- RbGa4O(OH)3F8 (P1), (01-1)-oriented surface: DFT (r2SCAN) surface energy γ 0.48 J/m²
- Ba2ZnO2Te (P4/mbm), (001) surface: DFT (r2SCAN) (remark: may be polar) surface energy γ 1.44 J/m²
- Th2CoSi3 (P6/mmm): DFT (r2SCAN) (remark: the magnetic order is undecided) magnetic moment 0.00 Bohr magnetons per atom
- Bi2Cr3O12 (C2/c): r2SCAN+rVV10 D_calc 5.67 g/cm^3, cohesive energy 4.67 eV/atom
- Li31MnO8SeCl15 (P4mm): DFT (r2SCAN) (remark: the magnetic order is undecided) largest local moment 3.94 Bohr magnetons, μ_0M_s 0.08 T, lowest energy among non-FM spin configurations, referenced to FM 0.0 meV per magnetic atom
- NbMoInB2 (Immm): r2SCAN+rVV10 Wulff-shape surface energy Σγ_hkl A_hkl/ΣA_hkl 0.86 J/m², largest {hkl} Wulff area fraction 75 %, flatness of the Wulff polyhedron 5.72, elongation of the equilibrium crystal shape 1.08, ECS sphericity 0.57, formation energy of a 5-nanometer particle -0.380 eV/atom
- AgWO3 (Pm-3m): r2SCANh largest local moment 0.11 Bohr magnetons, μ_0M_s 0.05 T
- K3LiMo3Se5 (P-1): DFT (r2SCAN) magnetic moment 0.00 Bohr magnetons per atom
- La4PdO7 (C2/m): hybrid DFT (HSE06) E_form -3.05 eV/atom
- Ba2Sr2GeTe2 (I-4): r2SCAN+rVV10 magnetic moment 0.00 Bohr magnetons per atom
- ε-GaSe, (0001)-oriented surface: band alignment in G0W0 (on r2SCAN's bands) G0W0 ionization potential 6.06 eV, EA (G0W0, most stable surface) 4.16 eV [measured: GaSe (P-6m2): ionisation energy 5.4 eV (ultraviolet photoemission in ultrahigh vacuum); GaSe (phase not stated): electron affinity 3.35 eV]
- BaSrNiWO6 (F-43m), (210)-oriented surface: DFT (r2SCAN) surface energy γ 1.22 J/m²
- La3Sb2Se3 (I4/mmm), (001)-oriented surface: DFT (r2SCAN) r²SCAN adsorption energy E_ads of molecularly adsorbed H2 -0.07 eV
- CsZr4N5 (P6_3/mmc): r2SCAN+rVV10 D_calc 6.71 g/cm^3, energy above the lowest-energy combination of other phases 17 meV per atom, cohesive energy 6.57 eV/atom, electronic DOS g(EF) 0.19 per eV per atom
- Ta5Re2Pt2 (I4/mmm): DFT (r2SCAN) magnetic moment 0.00 Bohr magnetons per atom
- CuS2 (P-42_1m): r2SCAN+rVV10 magnetic moment 0.00 Bohr magnetons per atom
- WMo2Ni3Pd3 (Pmmn), (001)-oriented surface: learned potential, on a structure that it relaxed and DFT didn't ΔE_O* (MLFF energy and relaxation, not DFT-relaxed) -0.16 eV
- NiZr8As4Te8 (R-3m): DFT (r2SCAN) D_calc 6.69 g/cm^3, energy above the lowest-energy combination of other phases 38 meV per atom, cohesive energy 4.90 eV/atom, electronic DOS g(EF) 0.44 per eV per atom
- Ca5Al4Ge4V2O24 (C2), no spin: hybrid DFT (HSE06) V/N 12.0 Å³/atom
- ordered In0.5Al0.5Sb (Pna2_1), (120)-oriented surface: r2SCAN+rVV10 ionization potential (IP) 4.94 eV
- N3S3F3 (R-3): r2SCAN+rVV10 D_calc 2.42 g/cm^3, energy above the lowest-energy combination of other phases 392 meV per atom, cohesive energy 3.31 eV/atom [measured: N3S3F3 (P-421c): density 2.326 g/cm³]
- LiYH4 (Pban): G0W0 with the Bethe-Salpeter equation (from r2SCAN) (remark: estimated for the indirect exciton, with the direct one at 4.11 eV) theoretical optical energy gap from BSE on top of G0W0 3.71 eV
- SnI2 (P-3m1): r2SCAN+rVV10 E_form -0.52 eV/atom [measured: SnI2 (C2/m): formation enthalpy -34.3 kcal/mol (298 K)]
- InTa4Te8 (R3m): DFT (r2SCAN) (remark: the magnetic order is undecided) magnetic moment 0.08 Bohr magnetons per atom
- BiNb11Te16 (Pm): DFT (r2SCAN) magnetic moment 0.00 Bohr magnetons per atom
- Li2BaSrP2 (P-3m1): hybrid DFT (HSE06) theoretical direct band gap 1.85 eV, theoretical fundamental gap including spin–orbit effects 1.65 eV, D_calc 3.52 g/cm^3, energy above the lowest-energy combination of other phases 0 meV per atom
- ordered TiGe0.5Si1.5 (Pmmn), (001)-oriented surface: DFT (r2SCAN) r²SCAN adsorption energy E_ads of molecularly adsorbed H2O -0.76 eV
- CoNiZn (P-3m1): DFT (r2SCAN) (remark: the magnetic order is undecided) largest local moment 1.98 Bohr magnetons, μ_0M_s 0.00 T, magnitude of the spin polarisation of the Fermi-level density of states 0.00 %, lowest energy among non-FM spin configurations, referenced to FM -1 meV per magnetic atom
- W35C37H (P3m1), no spin: DFT (r2SCAN) V/N 10.3 Å³/atom
- KSc8Ta8C12Br8 (P-3m1): DFT (r2SCAN) D_calc 6.94 g/cm^3, energy above the lowest-energy combination of other phases 38 meV per atom, cohesive energy 6.52 eV/atom, electronic DOS g(EF) 0.13 per eV per atom
- La3NiAlS7 (P6_3), (10-10)-oriented surface: PET-MAD, on structures that it relaxed and DFT didn't (remark: on (10−10), C next to Ni, H to S) E_ads(dissociated CH4, adjacent fragments, MLIP//MLIP) 0.72 eV
- ordered NiGe0.5Si1.5 (R-3m), (0001)-oriented surface, slab: large: DFT (r2SCAN) E_ads(H) from r2SCAN -0.01 eV, *CO adsorption energy ΔE from r2SCAN -0.25 eV, r2SCAN adsorption energy of H relative to that of CO 0.24 eV